Calculated properties

We ran MEAM (force field) on Mn2FeNi3 (space group Pmmm) (uniaxial [100] strain of -3%) and found that its cell volume per atom is 11.5 Å3/atom.
We ran Stillinger-Weber (force field) on HgZn4S3Se2 (space group Cm) and found that its cell volume per atom is 22.0 Å3/atom.
We ran LDA on InGaAlSb3 (space group P3m1) and found that its cell volume per atom is 30.0 Å3/atom.
When SrPdGa3 (space group Cmcm) (uniaxial [100] strain of +3%) is calculated with SevenNet-l3i5 (machine-learned potential) (remark: doubtful: it relaxed to a cell whose proportions differ from the given one's by over 8%), the cell volume per atom is 21.2 Å3/atom.
We ran GGA-PBE on Zr2Si2SO7 (space group Cm) and found that its cell volume per atom is 12.7 Å3/atom.
We ran PET-OMat-S (machine-learned potential) on KSrLaWO6 (space group F-43m) and found that its cell volume per atom is 16.0 Å3/atom.
When scheelite-type calcium molybdenum oxide (space group I41/a) is calculated with PET-OMat-S (machine-learned potential), the cell volume per atom is 13.4 Å3/atom. Experimentally, it has a volume of 12.99 Å³/atom (298 K, diffraction).
We ran GGA-PBE on TaSi (space group Cmmm) and found that its cell volume per atom is 15.8 Å3/atom.
When ZrNi4Zn (space group F-43m) is calculated with SevenNet-l3i5 (machine-learned potential), the cell volume per atom is 13.0 Å3/atom.
We ran GGA-PBEsol on LaGaO3 (space group Imma) (-0.8% biaxial strain in the (010) plane) and found that its cell volume per atom is 11.6 Å3/atom. Measurements on unstrained LaGaO3 (Pnma) find a volume of 11.74 Å³/atom (diffraction).
When Sn2GeSeTe2 (space group P3m1) is calculated with GGA-PBEsol, the cell volume per atom is 27.8 Å3/atom.
When Sc2GeHfO7 (space group Cm) is calculated with r²SCAN, the cell volume per atom is 13.5 Å3/atom.
We ran LDA on carbon dioxide (space group C2) and found that its cell volume per atom is 9.0 Å3/atom. Experimentally, CO2 (Pa-3) has a volume of 14.82 Å³/atom (150 K, diffraction).
When InVO4 (space group Cmmm) is calculated with MACE-MPA-0 (machine-learned potential), the cell volume per atom is 11.7 Å3/atom. Experimentally, InVO4 (Cmcm) has a volume of 13.53 Å³/atom (diffraction).
We ran PET-OMat-S (machine-learned potential) on InCuSn2 (space group P-6m2) and found that its cell volume per atom is 24.3 Å3/atom.
We ran MACE-MPA-0 (machine-learned potential) on CdZnTe2 (space group R3m) and found that its cell volume per atom is 33.2 Å3/atom.
When PbRuO3 (space group Pm-3m) (at a pressure of 7.5 GPa) is calculated with MACE-MPA-0 (machine-learned potential), the cell volume per atom is 12.3 Å3/atom.
When Al6N5As (space group Cm) is calculated with GGA-PBE, the cell volume per atom is 12.4 Å3/atom.
We ran PET-OMat-S (machine-learned potential) on Cr2Si (space group P-3m1) (ε_biax = -2.4% in the (11-20) plane) and found that its cell volume per atom is 11.6 Å3/atom.
We ran SevenNet-l3i5 (machine-learned potential) on Zr3Si5C8 (space group P3m1) (uniaxial [0001] strain of +1%) and found that its cell volume per atom is 12.9 Å3/atom.
We ran GGA-PBE on CeRhIn5 (space group P4/mmm) and found that its cell volume per atom is 24.0 Å3/atom.
We ran PET-OMat-S (machine-learned potential) on half-Heusler ErNiSb (space group F-43m) and found that its cell volume per atom is 20.9 Å3/atom. Measurements on it find a volume of 20.55 Å³/atom (diffraction).
When Lu2Ge2O5 (space group P-3m1) is calculated with GGA-PBEsol, the cell volume per atom is 14.7 Å3/atom.
We ran GGA-PBEsol on FeNiB2 (space group Cm) and found that its cell volume per atom is 7.7 Å3/atom.
When B1 zinc(II) oxide is calculated with LDA, the cell volume per atom is 9.5 Å3/atom. In the lab, ZnO (P63mc) shows a volume of 11.80 Å³/atom (diffraction).
We ran GGA-PBE on zinc-blende aluminium arsenide (space group F-43m) and found that its cell volume per atom is 23.6 Å3/atom. In the lab, AlAs (F-43m) shows a volume of 22.67 Å³/atom (diffraction).
When Mg4As2O9 (space group P-3c1) (67% unlike-species pairs, P-3c1 ordering) is calculated with MACE-MPA-0 (machine-learned potential), the cell volume per atom is 10.2 Å3/atom.
We ran LDA on TaNbP2 (space group Imm2) (ε_biax = +0.5% in the (010) plane) and found that its cell volume per atom is 15.4 Å3/atom.
We ran SevenNet-0 (machine-learned potential) on Ga3AlN4 (space group Cm) (+3% uniaxial strain along [001]) and found that its cell volume per atom is 11.6 Å3/atom.
We ran LDA on Co2SiGe (space group P4/mmm) (+1% uniaxial strain along [110]) and found that its cell volume per atom is 10.9 Å3/atom.
When Pb2AlTaO6 (space group P4/mmm) is calculated with MACE-MPA-0 (machine-learned potential), the cell volume per atom is 12.7 Å3/atom.
We ran MACE-MPA-0 (machine-learned potential) on Pd3Ni3Mn2N2 (space group P4mm) and found that its cell volume per atom is 12.4 Å3/atom.